Calculated properties

Crystal, Symmetry, Case, measured, Functional, Remark, Bulk modulus B [GPa]
Sc4InAlN6, Cm, -, -, PET-OMAD-S (machine-learned potential), -, 204
hexagonal chromium disilicide, -, -, bulk modulus 172 GPa (single crystal), r²SCAN+rVV10, -, 222
NaSbTe2, P4/mmm, -, -, GGA-PBE, -, 37
CrFeB8, P2/m, -, -, MACE-MPA-0 (machine-learned potential), -, 275
HfTa2O6, P-3m1, -, -, MACE-MPA-0 (machine-learned potential), doubtful: it relaxed to a cell whose proportions differ from the given one's by over 8%, 293
TiMo3, Cmmm, -, -, SevenNet-l3i5 (machine-learned potential), -, 218
Nb6PtAl, Pm-3, -, -, PET-OMAD-S (machine-learned potential), -, 163
Mg3Cd5S7Se, P3m1, -, -, MACE-MPA-0 (machine-learned potential), -, 50
InOH, Fddd, -, -, GGA-PBE, -, 105
Sr2GeTe3, P-3m1, -, -, SevenNet-0 (machine-learned potential), -, 32
In2Te5, I4/m, -, -, PET-MAD-S 1.6 (machine-learned potential), -, 16
CaPbO2, Pmma, -, -, MACE-MPA-0 (machine-learned potential), -, 47
Ti3Ir3GeSi2, P-62m, -, -, PET-OMat-S (machine-learned potential), -, 200
Hf2ZrNbN4, Cmmm, -, -, GGA-PBEsol, -, 291
NaInClI, P4/mmm, -, -, PET-MAD-S 1.6 (machine-learned potential), -, 18
ScGaN2, P4/mmm, in the ScInN2 lattice, -, PET-OMat-S (machine-learned potential), -, 105
Hg4SeTe3, I-42m, -, -, Stillinger-Weber (force field), -, 44
Zr2TiMoSi8, P2, -, -, PET-OMat-S (machine-learned potential), -, 141
Pd, Fm-3m, -, "bulk modulus 180.8 GPa (298 K, isothermal)", r²SCAN, -, 187
SnSi2CGe2, P3m1, -, -, GGA-PBE, -, 66
B1 scandium nitride, -, -, "bulk modulus 221 GPa (powder, synchrotron XRD in a diamond anvil cell to 53.9 GPa)", GGA-PBE, -, 200
CoPtCu, P3m1, -, -, MACE-MPA-0 (machine-learned potential), -, 184
aluminum niobate (AlNbO4), P2/c, -, -, GGA-PBEsol, -, 211
fcc titanium, -, -, "Ti (α (hcp), P63/mmc): bulk modulus 107.3 GPa (298 K, derived from measured elastic constants)", GGA-PBE, -, 109